Calculated properties

At the r2SCANh level, SnSO3 in R-3 shows a magnetic moment of 0.00 μB per atom.

According to r2SCAN+U, InScF6 in No. 148 has a volume of 15.2 Å³ per atom.

At the r2SCAN level, Ba3Si8 in No. 155 shows a density of 3.61 g/cm³, an energy above competing phases of 196 meV/atom, a cohesive energy of 4.13 eV/atom and a states at Fermi level of 0.56 per eV per atom.

At the r2SCAN+U level, MnRb2Br6 in No. 164 shows a formation energy of -1.28 eV per atom.

According to r2SCAN, K2As3 in Fmmm has a density of 3.15 g/cm³, an energy above competing phases of -29 meV/atom and a cohesive energy of 2.60 eV/atom.

According to r2SCAN with spin-orbit coupling, WCu2O4 in No. 42 has a spin splitting at the valence edge in r2SCAN of 21 meV, a Rashba coefficient of the valence edge in r2SCAN of 0.52 eV Å, a share of the valence edge's spins on one axis in r2SCAN of 89 %, an overall share of the valence edge's spins on one axis in r2SCAN of 89 % and a spin splitting at the conduction edge in r2SCAN of 221 meV.

At the r2SCAN+U fit to orders, mean field level, CoF3 in No. 140 (transition: Néel) shows a mean-field Néel temperature by the fit to orders of 788 K.

At the r2SCAN+U level, CoCrO5P in No. 15 shows an energy above competing phases of 11 meV/atom.

At the HSE06 level, AlMgLiF6 in No. 149 shows a formation energy of -3.55 eV per atom.

According to HSE06, CoNaCsI4 in No. 82 has a magnetic moment of 0.43 μB per atom.

At the r2SCAN level, Sr2HfZrO6 in P21/c shows a density of 6.52 g/cm³ and a cohesive energy of 6.89 eV/atom.

At the HSE06 level, Rb2AgCl4 in I4/mmm shows a density of 3.31 g/cm³ and an energy above competing phases of 28 meV/atom.

At the r2SCAN level, Ce4B7C9 in No. 25 shows a volume of 10.9 Å³ per atom.

According to r2SCAN+U, Mn5Sr3Ba2O15 in No. 123 has a volume of 11.3 Å³ per atom.

At the r2SCAN+rVV10 level, CuK5O2Te in No. 123 shows a volume of 28.1 Å³ per atom.

According to HSE06, AuAgF4 in No. 140 has a calculated band gap of 2.45 eV.

According to r2SCAN, RuBaGe4 in No. 140 has a volume of 23.1 Å³ per atom.

At the PBEsol+DMFT at 600 K level, MgMnVTe3 in P-6m2 (double counting: following, kelvin: 600) shows a magnetic ions' share of the states at the poorer edge of that gap of 22 %.

According to r2SCAN+rVV10, Rb3Sb7 in No. 148 has a magnetic moment of 0.00 μB per atom.

At the r2SCAN+U level, W3Fe2O12 in No. 6 shows a largest atomic moment of 4.03 μB, a magnetisation of 0.00 T and a lead of parallel spins over the best other order of -3 meV per magnetic atom.

According to r2SCAN, RuMnO4 in No. 109 has a density of 6.15 g/cm³ and a cohesive energy of 5.08 eV/atom.

According to r2SCAN+rVV10, Li2Ge2O5 in No. 37 has a magnetic moment of 0.00 μB per atom.

At the LAK level, SrLi4P2 in No. 166 shows a magnetic moment of 0.00 μB per atom.

At the r2SCAN level, ReScBa2O6 in No. 225 shows a shear modulus of 84.2 GPa and a Young's modulus of 216 GPa.

At the r2SCAN+rVV10 level, BeI2 in No. 122 shows a volume of 32.0 Å³ per atom. Measurements on BeI2 (Ibam) find a volume of 34.29 Å³/atom (diffraction).

According to r2SCAN, ordered Zr0.5Ti0.5Si in No. 26 has a density of 4.97 g/cm³, an energy above competing phases of 43 meV/atom, a cohesive energy of 5.77 eV/atom and a states at Fermi level of 0.25 per eV per atom.

According to r2SCAN0, RbCaAlF6 in F-43m has a volume of 14.9 Å³ per atom.

At the r2SCAN level, BiGaAu in No. 64 shows a density of 11.27 g/cm³, an energy above competing phases of 92 meV/atom, a cohesive energy of 2.90 eV/atom and a states at Fermi level of 0.41 per eV per atom.

At the PBEsol+DMFT at 600 K with a fixed double counting, paramagnetic level, TiMnAs in P-62m (double counting: fixed, kelvin: 600) shows a paramagnet's gap by DMFT of 0.0 eV, a paramagnet's largest lasting local moment along one axis by DMFT of 1.8 μB and a largest instantaneous local moment along one axis by DMFT of 2.59 μB.

According to r2SCAN, MgLaCa2 in No. 123 has a magnetic moment of 0.12 μB per atom.

According to r2SCAN, La3RbO5 in No. 186 has a volume of 18.4 Å³ per atom.

According to r2SCAN+rVV10, Li2EuPb in Fm-3m has a formation energy of -0.51 eV per atom.